Calculated properties

r2SCAN+D3(BJ) gives antimony(III) oxide (Sb2O3) (P2_1/c, No. 14) (-1.2% biaxial strain in the (010) plane) (remark: doubtful: it relaxed to a cell whose proportions differ from the given one's by over 8%; without LO-TO splitting) a highest-frequency Γ mode without LO–TO splitting of 691 cm-1. In experiments on unstrained Sb2O3 (Pccn), the highest zone-centre phonon is 683 cm⁻¹ (by Raman scattering).
GGA-PBEsol predicts that RhK2O2F (P-3m1, No. 164) has a lowest Γ-point phonon frequency excluding acoustic modes (imaginary reported as negative) of 102.7 cm-1, a lattice thermal conductivity at 300 K, averaged over x, y and z of 10.77 W/m-K, a 300 K lattice thermal conductivity (LTC) transverse to the c axis of 13.81 W/m-K, a phonon thermal conductivity along the c-axis at 300 K of 4.681 W/m-K, a lattice thermal conductivity (κxx + κyy + κzz)/3 at 300 K with one isotope per element of 10.90 W/m-K and an orientationally averaged electronic relative permittivity εr,∞ of 5.176.
r2SCAN+SOC gives Re2VNb (Fm-3m, No. 225) a mean density of states in a window of roughly ±0.2 eV centred on EF of 0.313 states/eV per atom and a ⟨vF⟩ of 3.048 10⁵ m/s.
DFT-LDA gives AlInGa2O4F4 (Amm2) an atomic volume of 12 Å³ per atom.
r2SCAN+rVV10+SOC predicts that C49 hafnium disilicide (Cmcm, No. 63) (+0.5% biaxial strain in the (010) plane) has a mean density of states in a window of roughly ±0.2 eV centred on EF of 0.227 states/eV per atom, an E(ε) − E(0) of 0.760 meV atom⁻¹ and an average in-plane stress (tensile positive) of 1.572 GPa.
GGA-PBEsol predicts that Li4BaSb2 (R-3m) has a bulk modulus K of 31 GPa.
r²SCAN gives gallium niobate (GaNbO4) (I-4, No. 82) (+2% uniaxial strain along [110], other dimensions held) a static dielectric constant of 4.
r2SCAN+D3(BJ)-ATM gives GaAgSe2O8 (C2/m, No. 12) an average electron effective mass of 0.41 m_e.
GGA-PBEsol predicts that ScTaB4 (Immm) has an atomic volume of 9 Å³ per atom.
DFT-LDA gives AlCu2Rh (F-43m, No. 216) a mean density of states in a window of roughly ±0.2 eV centred on EF of 0.425 states/eV per atom and a ⟨vF⟩ of 6.586 10⁵ m/s.
LDA (VWN) predicts that ZnPd3 (Pm-3m, No. 221) (+0.75% biaxial strain in the (001) plane) has a mean density of states in a window of roughly ±0.2 eV centred on EF of 1.051 states/eV per atom and a ⟨vF⟩ of 3.518 10⁵ m/s.
r²SCAN gives PbTa2 (I4/mmm, No. 139) (-3.6% biaxial strain in the (110) plane) a unit-cell edge length a of 3.558 angstrom, a cell parameter along the c axis of 8.930 angstrom, a volumetric mass density of 16.75 g/cm^3, an average distance from each atom to its closest neighbor of 2.826 angstrom, a minimum first-shell distance around Pb of 2.891 angstrom and a maximum distance from Pb to its first-shell neighbors of 3.019 angstrom.
MS0 predicts that TiBaAs2O8 (P-3m1, No. 164) (remark: doubtful: it includes the strain energy of another functional's geometry) has a formation energy from the elements of -2.2 eV per atom.
HSE predicts that MgPb4S5 (R-3m, No. 166) (at 1 GPa) has an atomic volume of 24 Å³ per atom.
GGA-PBEsol predicts that RuRh5 (P4/mmm, No. 123) has a bulk modulus K of 304 GPa.
r2SCAN+D3(BJ)-ATM gives ordered Zn0.8Hg0.2Te (R3m, No. 160) an average electron effective mass of 0.08 m_e.